compound	space group	system	functional	result	measured
PbFe2TeO6	Cmc21	-	HSE06 hybrid DFT	mean AM spin splitting at the HSE06 level 0.039 eV	-
YFe	Pnma	(201) surface, no spin	DFT (PBEsol)	surface energy γ 1.6 J/m^2	-
Ca₂Ru₂O₇	Ima2	-	r2SCAN meta-GGA	modulus of rigidity 88 GPa; tensile modulus 223 GPa	-
Mg₂TiO₃	Immm	double counting: following, bands: pbesol, kelvin: 600	PBEsol+DMFT at 600 K, paramagnetic	paramagnetic DFT+DMFT gap 0.0 eV; largest persistent on-site moment along one axis in the paramagnetic DMFT solution 1.69 μB; max. local √⟨m_z²⟩ (DMFT) 1.96 μB	-
Zr₃O₇	P1̄	-	r2SCAN+rVV10	net magnetization 0.0 Bohr magnetons per atom	-
iron phosphate	I4̄	-	r2SCAN+U	K0 16 GPa	FePO4 (P3121): bulk modulus 24.2 GPa (high-pressure neutron powder diffraction)
Ag₄TeO₅	C2/c	-	r2SCAN meta-GGA	net magnetization 0.0 Bohr magnetons per atom	-
Mn₃Pt	P4̄m2	-	r2SCAN meta-GGA	noncollinear (NCL) energy gain ΔE vs. the lowest collinear (CL) state 2.9 meV per magnetic atom; non-collinear energy gain ΔE at fixed cell and atomic positions 5.0 meV per magnetic atom; energy gain of noncoplanar order over the lowest coplanar or collinear state 0.0 meV per magnetic atom; energy gain ΔE of the lowest spin order identified, collinear or noncollinear, vs. the candidate's own order 33.3 meV per magnetic atom; angle between the nearest non-collinear spins 135 degrees; m_net per magnetic atom (spins free to rotate) 0.00 μB	-